Simulation summary

Formula  Symmetry  Case  Method  Remark  Result  measured
Ta2MoC3  C2/m  -0.75% axial strain in the [001] direction  r²SCAN  -  density of states within about 0.4 eV of the Fermi level 0.384 states/eV per atom; energy relative to the unstrained cell 0.904 meV/atom; uniaxial stress, positive in tension -3.589 GPa  -
Ti4TaNb2Al9  Pmmm  +2% (010) biaxial strain  GGA-PBEsol  -  calculated band gap 0.00 eV  -
MnNbGe2  P21  -  PET-OMat-S (machine-learned potential)  without LO-TO splitting  highest zone-center phonon frequency 277 cm-1  -
CsCl-type OsSi  -  applied [110]–[001] shear of +3%  GGA-PBEsol  doubtful  density of states within about 0.2 eV of the Fermi level 0.137 states/eV per atom  -
Pb2ZrTiO6  P4mm  -  GGA-PBEsol  -  energy relative to the I4mm structure -7.16 meV/atom  -
Na2SeO3  P321  +1.5% (0001) biaxial strain  PET-OMat-S (machine-learned potential)  -  volume 15.3 Å³/atom  unstrained Na2SeO3 (P21/c): volume 14.03 Å³/atom (293 K, diffraction)
ZrSeTe  P3m1  -  r2SCAN+rVV10  -  calculated band gap 0.00 eV  -
L21 LaCu2In  -  -  GGA-PBEsol  -  density of states within about 0.2 eV of the Fermi level 0.393 states/eV per atom; mean Fermi velocity 5.408 10⁵ m/s  -
Zn2NBr  -  2D sheet  HSE06@PBE  doubtful  electron affinity 3.45 eV  -
SrPd2As2  I4/mmm  P = 8 GPa  PET-MAD-S 1.6 (machine-learned potential)  -  lowest optical phonon at the zone centre (negative if imaginary) 47.50 cm⁻¹  -
ordered Sn0.5Ge0.5Se  P21/m  -  SCAN  doubtful: it includes the strain energy of another functional's geometry  formation energy -0.28 eV/atom  -
W2MoGeSi5  Cm  -  r²SCAN  -  lattice constant a 7.871 Å; lattice constant b 4.567 Å; lattice constant c 7.901 Å; density 9.122 g/cm³; mean distance to the nearest neighbour 2.588 Å; β of the conventional cell 119.8 °  -
TlAlO2  Fd-3m  -  HSE06  -  calculated band gap 3.46 eV  -
CoV2O3F6  C2  -  r²SCAN  -  net magnetic moment 0.42 μB/atom  -
FeB-type HfSi  Pnma  +3% shear strain between [001] and [010]  GGA-PBEsol  -  density of states within about 0.2 eV of the Fermi level 0.218 states/eV per atom; energy relative to the unstrained cell 3.982 meV/atom; shear stress 2.567 GPa  -
VSnSb  Fddd  -  GGA-PBE  -  volume 20.3 Å³/atom  -
RbVFeO6  Imma  -  vdW-DF-C09  doubtful  density of states within about 0.4 eV of the Fermi level 0.473 states/eV per atom; spin polarisation near the Fermi level 37.35 %  -
Sn4Ge3Si5  Cm  +3% (100) biaxial strain  GGA-PBEsol  -  lattice constant a 9.913 Å; lattice constant b 4.259 Å; lattice constant c 16.51 Å; density 4.201 g/cm³; mean distance to the nearest neighbour 2.499 Å; shortest distance from Ge to its first shell of neighbours 2.431 Å  -
P2Se5  Fdd2  +1.2% (100) biaxial strain  optB88-vdW  doubtful: the gap is so narrow that the bands may be inverted  hole mass (harmonic mean over directions) 1.054 m_e  -
ScGaAl2N4  Cm  -  r²SCAN  -  calculated smallest direct gap 3.802 eV  -
Si2CGe  P3m1  +1.5% axial strain in the [1-100] direction  GGA-PBEsol  -  mean transverse strain -0.368 %  -
MnVP2Br2  Pm  -  GGA-PBEsol  -  net magnetic moment 0.37 μB/atom  -
SiC  P3m1  -  GW (G0W0 from PBE)  -  calculated band gap 2.59 eV  SiC (3C): band gap 2.3 eV (indirect; same value listed for 0 K and room temperature)
La2CoZrO6  P4/mmm  -  PW91+U  -  density of states within about 0.2 eV of the Fermi level 0.254 states/eV per atom; spin polarisation near the Fermi level -97.14 %; largest spin moment on one atom 2.792 μB  -
AuAg2Sn  Pmm2  -  PET-OMAD-S (machine-learned potential)  -  shear modulus (Hill average) 9.45 GPa; Young's modulus (Hill average) 27.46 GPa  -
ScInAlGaN4  Imma  -0.8% (010) biaxial strain  PET-OMat-S (machine-learned potential)  -  volume 10.6 Å³/atom  -
EuCaMn4P4  P2/m  -1.6% biaxial strain in the (001) plane  GGA-PBE  -  lattice constant a 6.474 Å; lattice constant b 3.740 Å; lattice constant c 6.865 Å; density 5.352 g/cm³; mean distance to the nearest neighbour 2.395 Å; shortest distance from Ca to its first shell of neighbours 2.887 Å  -
SnSSe  C2/m  -  PBE+D3  -  formation energy -0.43 eV/atom  -
Li2CuGaAs2  R3m  P = 10 GPa  vdW-DF-cx  -  volume 15.3 Å³/atom  -
GaYO3  P3m1  -  GGA-PBEsol  -  bulk modulus 98 GPa  -
ordered Ta0.5Nb0.5N  Imm2  -  HSE06@PBE  -  calculated band gap 0.93 eV  -
Y3Sc2InN6  Cm  -  r²SCAN  -  hole mass (harmonic mean over directions) 0.660 m_e  -